DFT results

Calculations on SrZrC2I2 (Cm) ((001) biaxial strain, ε = +2.4%) with r2SCAN+rVV10 yield a density of states within about 0.2 eV of the Fermi level of 0.329 states/eV per atom.
In the lab, SeBr (Aea2) shows a = 14.069, b = 6.744, c = 5.309 Å (diffraction, on the paper's own axes). Calculations on alpha-selenium monobromide with rev-vdW-DF2 yield a lattice constant a of 15.16 Å, a density of 4.619 g/cm³, a mean distance to the nearest neighbour of 2.403 Å, a shortest distance from Br to its first shell of neighbours of 2.466 Å and a longest distance from Br to its first shell of neighbours of 2.466 Å.